Formula; Symmetry; Case; Functional; Remark; ΔHf [eV/atom]; lab value
MgSiN2; #156; -; revPBE; -; -0.68; -
Bi5SbSe2Te7; #156; -; PET-OMat-S+D3(BJ) (machine-learned potential); -; -0.24; -
ordered YGa0.5Al0.5N2; #74; ordering with Imma symmetry, 46% of pairs unlike; PBEsol; -; -1.15; -
Ge3HfTi2O9; #99; -; rVV10; -; -2.40; -
CSi5; #187; -; MACE-MPA-0 (machine-learned potential); -; 0.26; -
ordered InAs0.5Sb0.5; #115; -; PBEsol; -; -0.12; -
NaAg2PS4; P-421m; -; PBE+D4; -; -0.47; -
3C-SiC; #216; -; PET-MAD-S 1.6 (machine-learned potential); doubtful: it includes the strain energy of another functional's geometry; -0.34; formation enthalpy -65.3 kJ/mol (cubic, beta, 298.15 K)
cubic spinel CdCr2O4; -; -; PBE+U; -; -2.14; -
SnPbHf2O6; #38; -; SevenNet-0 (machine-learned potential); -; -2.60; -
CsCu4S3; #123; -; PBE; -; -0.49; -
Fe6PtCo; #123; -; PET-OMat-S (machine-learned potential); -; -0.06; -
ordered Sn0.5Si0.5O2; #187; -; LDA; -; -2.22; -
ordered SrHf0.5Zr0.5O3; #87; -; PBE; doubtful: it includes the strain energy of another functional's geometry; -3.32; -
TiAg; #129; -; PBE; doubtful: it includes the strain energy of another functional's geometry; -0.03; formation enthalpy -3.199 kJ/mol, or -0.01658 eV/atom (powder, direct synthesis calorimetry)
Mg2CdWTe6; #87; -; PBE; doubtful: it includes the strain energy of another functional's geometry; 0.08; -
Au3Ag3Sn2; #25; -; PET-OMAD-S (machine-learned potential); -; 0.05; -
Sn2ZrTiO6; Amm2; -; MACE-MPA-0+D3(BJ) (machine-learned potential); doubtful: it relaxed to a cell whose proportions differ from the given one's by over 8%; -2.53; -
CaMnSi; #129; -; PBE; doubtful: it includes the strain energy of another functional's geometry; -0.37; -
FeB-type LaSi; Pnma; -; r²SCAN+rVV10; doubtful: it includes the strain energy of another functional's geometry; -0.82; formation enthalpy -130 kJ/mol (298 K)
ZrWTaC3; #156; -; r2SCAN; doubtful: it includes the strain energy of another functional's geometry; -0.57; -
SnGe2Se3; #139; -; PBEsol; -; -0.29; -
ordered Nb0.5Ta0.5Co3; #123; -; WC; doubtful: it includes the strain energy of another functional's geometry; -0.20; -
TaTiSi; #153; -; PET-OMat-S (machine-learned potential); -; -0.41; -